Calculated properties

RPBE predicts that KNbO3 [P4mm] (+1% uniaxial strain along [100]) has a computed E_gap of 1.5 eV.

RPBE predicts that GeSi3O8 [P3, #143] has a formation energy from the elements of -2.3 eV atom⁻¹.

DFT-PBE predicts that SnGe3Se3Te [Pm, #6] ([100], [010] shear strain component = +3.6%) (remark: doubtful: the gap is so narrow that the bands may be inverted) has a directional harmonic mean hole mass ⟨1/mh*⟩⁻¹ of 0.267 m₀.

PW91 predicts that L10 IrV [P4/mmm] has a density of states within about 0.4 eV of the Fermi energy of 1.113 states/eV per atom.

DFT-PBE gives Mn2CaSe4 [Fd-3m, #227] a magnetization M of 1.1 μ_B/atom.

GLLB-SC gives an isolated sheet of InYTe2Cl2 (biaxial strain ε∥ = +1.2%) a directional harmonic mean hole mass ⟨1/mh*⟩⁻¹ of 0.781 m₀.

DFT-PBEsol gives LiSbS2 [R-3m] a cell volume per atom of 20 Å³/atom.

MACE-MPA-0+D3(BJ) (machine-learned potential) predicts that CuKH2O2 [C2, #5] has a formation energy from the elements of -1.1 eV atom⁻¹.

DFT-PBE predicts that BaSrTi2O6 [P4/mmm] has a cell volume per atom of 13 Å³/atom.

DFT-PBEsol predicts that B3P2As [P3m1, #156] has a formation energy from the elements of -0.3 eV atom⁻¹.

SevenNet-l3i5 (machine-learned potential) gives MoLa2N2O2 [P-6m2, #187] (at 5 gigapascals) (remark: doubtful: it relaxed to a cell whose proportions differ from the given one's by over 8%) a cell volume per atom of 16 Å³/atom.

vdW-DF2 predicts that VInSr2S6 [Pmm2, #25] (at 2 gigapascals) has a computed E_gap of 0.0 eV.

PET-OMat-S (machine-learned potential) predicts that TiNbSr2O6 [P4/mmm, #123] ((001) biaxial strain, ε = -1%) has a strain energy of 2.921 meV atom⁻¹ and a mean in-plane normal stress in the tension-positive convention of -3.690 GPa.

DFT-PBE predicts that Sc3YLa2O9 [P4/mmm, #123] has an electron band mass of 0.79 m₀.

DFT-PBE gives BaBF4I [F-43m] (on the lattice of SrBF4I) (remark: without LO-TO splitting) a highest Γ-point phonon frequency of 988 cm-1.

AM05 predicts that VLaO3 [R-3c, #167] has a cell volume per atom of 12 Å³/atom. In the lab, VLaO3 (Pnma) shows a volume of 12.08 Å³/atom (diffraction).

PET-OMAD-S (machine-learned potential) predicts that Sc3B2N5 [C2/m, #12] has a cell volume per atom of 10 Å³/atom.

DFT-PBEsol gives In4N3P [P3m1, #156] a formation energy from the elements of 0.1 eV atom⁻¹.

DFT-PBEsol predicts that Ti2ZrHfSi4 [Pm, #6] ((010) biaxial strain, ε = +3%) has a longest center-to-vertex distance in the Zr coordination polyhedron of 2.996 Å and a perpendicular strain ε⊥ along the (010) normal of -2.267 %.

PET-OMAD-S (machine-learned potential) predicts that IrSi2 [Fm-3m, #225] (ε_[001] = -2.4%, uniaxial) has a cell volume per atom of 15 Å³/atom.

DFT-PBEsol gives Cd2SeTe [R-3m, #166] a density of states within about 0.2 eV of the Fermi energy of 0.324 states/eV per atom and a mean Fermi velocity ⟨vF⟩ of 4.608 10⁵ m/s.

revTPSS predicts that CoNi [R-3m] (remark: doubtful: it includes the strain energy of another functional's geometry) has a formation energy from the elements of 0.0 eV atom⁻¹.

DFT-PBE predicts that HT-clinoenstatite MgSiO3 ((010) biaxial strain, ε = -1%) has a unit cell dimension a of 9.417 Å, a cell length b of 9.008 Å, a c lattice constant of 5.006 Å, a crystal density of 3.223 g/cm3, an average nearest-neighbor distance of 1.708 Å and a minimum distance from O to its nearest neighbors of 1.601 Å. As measured, unstrained MgSiO3 (enstatite, Pbca) has a density of 3190 kg/m³.

DFT-r2SCAN predicts that SrMnO3 [Pm-3m] (at 4.5 GPa) has a unit cell dimension a of 3.773 Å, a crystal density of 5.893 g/cm3, an average nearest-neighbor distance of 2.043 Å and an average Mn-site bond length (6 nearest neighbors) of 1.886 Å. In experiments on SrMnO3 (cubic perovskite, Pm-3m) at ambient pressure, a = 3.804 Å (powder, diffraction).

DFT-PBEsol predicts that Cd3Mg5S8 [P-4, #81] has an electron band mass of 0.22 m₀.

DFT-PBEsol gives an isolated sheet of VTe2 (lattice fixed to that of MoTe2) a maximum local spin moment of 0.821 μB.

DFT-PBE predicts that GaAgPtMg [F-43m, #216] has a cell volume per atom of 17 Å³/atom.

PW91 predicts that ZnCdO2 [P-4m2, #115] has a computed E_gap of 0.0 eV.

HSE06@PBE gives PbZrO3 [Amm2] a computed E_gap of 3.7 eV.

DFT-PBE predicts that Zn2CuAg [P4/mmm, #123] (ε_[110] = +1.5%, uniaxial) has a ⟨ε⊥⟩ of -0.551 %.

SevenNet-l3i5 (machine-learned potential) predicts that cubic PbRbI3 has a bulk elastic modulus of 22 GPa.

DFT-r2SCAN predicts that Si3Ge5 [Cm] (+1.5% biaxial strain in the (001) plane) has a strain energy of 4.964 meV atom⁻¹ and a mean in-plane normal stress in the tension-positive convention of 2.512 GPa.